| Formula | Symmetry | Case | measured | Functional | Remark | Highest-frequency Γ mode without LO–TO splitting [cm-1] |
|---|---|---|---|---|---|---|
| rock-salt YbS | Fm-3m | - | zone-centre TO phonon = 199 cm⁻¹ (IR) | r2SCAN meta-GGA | without LO-TO splitting | 228 |
| AlN (aluminum nitride) | - | +1% biaxial strain in the (10-10) plane, other dimensions held | AlN (F-43m): highest zone-centre phonon = 646 cm⁻¹ (film, infrared spectroscopic ellipsometry) | DFT (PBE) | without LO-TO splitting | 691 |
| TiSiC2 | P3m1, no. 156 | - | - | DFT (PBE) | without LO-TO splitting | 790 |
| tetragonal WSi2 | I4/mmm | -2.25% biaxial strain in the (100) plane | WSi2 (I4/mmm): highest zone-centre phonon = 450 cm⁻¹ (film, Raman scattering) | DFT (PBE) | without LO-TO splitting | 473 |